r2SCAN+rVV10 run on PbBi2OS3 [P4/nmm] finished: net magnetization = 0.0 Bohr magnetons per atom
r²SCAN run on CrTe [Fm-3m] finished: calculated energy band gap = 0.0 eV; vs expt.: CrTe (B8_1 (NiAs type), P63/mmc): band gap = 0 eV (metallic, no gap)
HSE run on BaNdGaO4 [P2_12_12_1] (remark: 4f levels left out) finished: calculated energy band gap = 5.5 eV
r2SCAN+rVV10, averaged at 300 K run on TlAg3Se2 [C2/m] finished: mean hole effective mass m_h* = 0.77 m_0
r2SCANh run on Li2NiCoO4 [P2/m] finished: calculated energy band gap = 1.0 eV
HSE run on AuSiP [R-3m] finished: calculated energy band gap = 1.3 eV
r²SCAN run on YbPd2 [Fd-3m] finished: cell volume per atom = 18 A^3/atom
the Bethe-Salpeter equation (on r2SCAN's bands) run on K2MgH4 [I4/mmm] finished: BSE-calculated electron–hole binding energy of the lowest-lying spin-singlet exciton = 0.852 eV, singlet–triplet exchange splitting of the lowest exciton = 376.4 meV
r2SCAN+rVV10 run on Ga2Sb2Te5 [P-3m1] finished: calculated energy band gap = 0.3 eV
r2SCAN+rVV10 run on Ca2InTe2I3 [P3m1] finished: calculated density = 4.48 g/cm³, energy relative to competing phases = 18 meV per atom, cohesion energy = 3.45 eV/atom
r²SCAN run on orthorhombic LaTaO4 finished: high-frequency dielectric constant = 4.71; vs expt.: LaTaO4 (monoclinic P21/c): electronic permittivity = 4.63 (ceramic, 300 K, infrared reflectivity fit)
r2SCAN+rVV10 run on matlockite-type BiOI finished: net magnetization = 0.0 Bohr magnetons per atom
r²SCAN run on Na2ZnGeO4 [Pc] finished: calculated energy band gap = 3.3 eV
r2SCAN+rVV10 run on PdBr2F [Immm] finished: cell volume per atom = 22 A^3/atom
HSE run on TeCl2 [P21/m] finished: calculated energy band gap = 1.5 eV
r²SCAN run on ThMn3Al2 [Cmmm] finished: root mean square Fermi velocity = 3.39 10⁵ m/s, ω_p²(majority spin) − ω_p²(minority spin) = -1.4 eV²